DFT results

We ran r2SCAN+rVV10 on Y2Te3 in C2/m and found that its crystallographic density D_x is 5.33 g/cc, its E_hull (compound itself excluded from the hull) is 64 meV/atom and its cohesive energy is 4.86 eV per atom.
When BaBe2N2 in #140 is calculated with hybrid DFT (HSE06), the calculated electronic band gap is 2.33 eV.
We ran hybrid DFT (HSE06) on K2ZnO2 in #72 and found that its magnetic moment is 0.00 μB/atom.
We ran r2SCAN+U on NiInF4 in #38 and found that its largest site-resolved magnetic moment is 1.74 Bohr magnetons, its magnetization is 0.00 T and its energy by which FM order is favored over the best competing order is -29 meV per magnetic atom.
We ran DFT (r2SCAN) on cobalt(II) selenide (CoSe) in #164 and found that its magnetic moment is 0.00 μB/atom.
When GdTa4C5 in #12 is calculated with DFT (r2SCAN), the volume is 11.9 A^3/atom.
We ran DFT (r2SCAN) on CoTiVS4 in #74 and found that its formation energy per atom is -1.18 eV per atom.
We ran DFT (PBE) on CeNiAl in #189 and found that its volume is 18.6 A^3/atom.
When TmHfNi4 in #216 is calculated with DFT (r2SCAN), the crystallographic density D_x is 11.58 g/cc, the E_hull (compound itself excluded from the hull) is 62 meV/atom and the Fermi-level density of states is 0.62 per eV per atom.
When lead tetrafluoride (PbF4) in #127 (non-spin-polarized) is calculated with DFT (r2SCAN), the crystallographic density D_x is 3.88 g/cc and the cohesive energy is 3.26 eV per atom. In experiments on PbF4 (I4/mmm), the density is 6.7 g/cm³ (293 K) and the cohesive energy is 3.02 eV per atom (heats of formation).
We ran DFT (r2SCAN) on AlCrF6 in Imma and found that its crystallographic density D_x is 2.65 g/cc, its E_hull (compound itself excluded from the hull) is 23 meV/atom and its cohesive energy is 5.01 eV per atom.
We ran DFT (r2SCAN) on UGeAs in #129 and found that its largest site-resolved magnetic moment is 1.91 Bohr magnetons, its magnetization is 0.00 T, its Fermi-level spin polarization magnitude is 0.0 % and its energy by which FM order is favored over the best competing order is -29 meV per magnetic atom.
When Na2MnF5 in #2 is calculated with r2SCAN+U+rVV10, the formation energy per atom is -2.91 eV per atom.
We ran DFT (PBE) on MnBe3 in #65 and found that its largest site-resolved magnetic moment is 0.56 Bohr magnetons, its magnetization is 0.00 T, its Fermi-level spin polarization magnitude is 0.0 % and its energy by which FM order is favored over the best competing order is -112 meV per magnetic atom.
When Li3Fe2CrO6 in #12 is calculated with r2SCAN+U, the calculated smallest direct band-gap energy E_g,dir is 1.71 eV.
When ZnIr2S4 in #227 is calculated with r2SCAN+rVV10, the magnetic moment is 0.00 μB/atom.
We ran the free ion's multiplets on Li7Pr2C in P2/m and found that its theoretical free-ion effective moment per f ion at 300 K is 3.6 Bohr magnetons.
When wurtzite indium phosphide in #186 (start: r²SCAN) is calculated with G0W0@r2SCAN, the smallest direct energy gap from single-shot GW with r²SCAN orbitals and eigenvalues is 1.46 eV and the lowest direct bandgap relative to the fundamental bandgap (one-shot GW from r2SCAN) is 0.00 eV. When InP (P63mc) is measured, the band gap is 1.42 eV (nanostructure, 300 K, photoluminescence).
When NaLiS in #189 is calculated with hybrid DFT (HSE06), the calculated smallest direct band-gap energy E_g,dir is 4.14 eV.
We ran r2SCAN+U on FeCrO3 in #161 and found that its volume is 9.9 A^3/atom.
When Cr2BC in #63 is calculated with DFT (r2SCAN), the crystallographic density D_x is 6.12 g/cc, the E_hull (compound itself excluded from the hull) is 14 meV/atom, the cohesive energy is 5.39 eV per atom and the Fermi-level density of states is 0.45 per eV per atom.
We ran DFT-LDA on LaNi2Ga2 in #139 and found that its formation energy per atom is -0.55 eV per atom.
When Rb2AgInBr6 in I4/m is calculated with r2SCAN+rVV10, the crystallographic density D_x is 4.58 g/cc, the E_hull (compound itself excluded from the hull) is 2 meV/atom and the cohesive energy is 2.96 eV per atom.
When CaY2H6 in I4/mmm is calculated with DFT (r2SCAN), the magnetic moment is 0.00 μB/atom.